DFT results

hcp Sc (space group P6_3/mmc); r2SCAN meta-GGA (remark: without LO-TO splitting); highest-frequency Γ mode without LO–TO splitting 236 cm^-1 [experiment: highest zone-centre phonon = 230.5 cm⁻¹ (inelastic neutron scattering)]
Na2La2Hf3O10 (space group I4/mmm), at 2 GPa; DFT (PBEsol); a-axis lattice constant 3.982 Å; c lattice constant 29.81 Å; volumetric mass density 7.159 g/cm^3; mean distance to the closest neighbouring atom 2.080 Å; average distance from the Hf site to the atoms in its nearest-neighbour shell 2.017 Å